Formula	Symmetry	experimental value	Functional	Single-crystal elastic constant C33 [GPa]	Single-crystal elastic constant C44 [GPa]	Single-crystal elastic constant C66 [GPa]
monoclinic copper germanium sulphide	Cc, #9	-	OFR2	138	28.6	40.2
Bi12GeO20	I23	C44 = 25.5 GPa (single crystal, constant electric field)	r2SCANh	131	24.7	24.7
thulium(III) phosphate (TmPO4)	I41/amd, #141	C44 = 67 GPa (zircon, earlier measurement), C66 = 16 GPa (zircon, earlier measurement)	r2SCAN+D3	408	89.2	22.6
AgAuTe4	P2/c	-	DFT-LDA	111	21.0	42.2
holmium manganite (HoMnO3)	P63cm, #185	-	SCAN	346	104	60.3
forsterite (dimagnesium silicate)	Pnma, #62	-	r2SCANh	341	85.9	71.3
rocksalt europium sulphide	-	C44 = 27 GPa (ultrasonic velocity)	revPBE	117	27.9	27.9
strontium dinitrate (Sr(NO3)2)	Pa-3, #205	C44 = 14.32 GPa (single crystal)	r2SCAN+D3	51.1	20.8	20.8